Computed values

r2SCANh gives Al₂Fe₃Si₃ (space group P1̄, no. 2) a volume of 11.8 Å³/atom. Experimentally, it has a volume of 12.54 Å³/atom (293 K, diffraction).

r²SCAN gives the (311̄) face of Ca₂O₈Zr₃ (space group C2/m, no. 12) a surface energy of 0.91 J/m2.

r2SCAN+rVV10, against HSE06's band edges predicts that a Tl substitutional on Cd in Cd₂Mg₂Se₃Te (space group C2, no. 5) has a defect's donor level, below the conduction-band bottom of 0.87 eV, a defect's acceptor level, above the valence-band top of 1.71 eV, a defect's deepest level, from the nearer band edge of 0.87 eV, a peak of the defect's emission of 0.97 eV and a defect's classical barrier to capture of 0.43 eV.

r²SCAN gives C₄Hf₆Pt (space group Cmcm, no. 63) a volume of 14.6 Å³/atom.

r²SCAN gives CoTiO3 (space group R3c) a mean surface energy of the equilibrium shape of 1.36 J/m² and a flatness of the equilibrium shape of 1.

r2SCAN+rVV10 predicts that Al₃₁Bi₁₆IrSb₁₆ (space group C2, no. 5) has a formation energy of -0.07 eV/atom.

r²SCAN gives AlBiO₃ (space group Pcca, no. 54) a formation energy of -2.27 eV/atom.

r2SCAN+U gives CoO₆TeZn₂ (space group R3, no. 146) a largest atomic moment of 2.58 μB, a magnetisation of 0.00 T and a lead of parallel spins over the best other order of -1 meV per magnetic atom.

r²SCAN gives the (111) face of O₁₀SnTi₄ (space group P1̄, no. 2) a surface energy of 0.93 J/m2.

r2SCAN+rVV10 gives Bi2InTe4 (space group R-3m) a shear modulus of 14 GPa and a Young's modulus of 37 GPa.

r2SCAN+rVV10 gives AgInTe₂ (space group I4̄2d, no. 122) a density of 5.93 g/cm³, an energy above competing phases of -20 meV/atom and a cohesive energy of 3.03 eV/atom. When AgInTe2 (I-42d) is measured, the density is 6.08 g/cm³ (chalcopyrite) and the cohesive energy is 2.68 eV per atom (mass spectrometry).

r²SCAN predicts that Cu₁₁Y₃ (space group Immm, no. 71) has a bulk modulus of 109 GPa.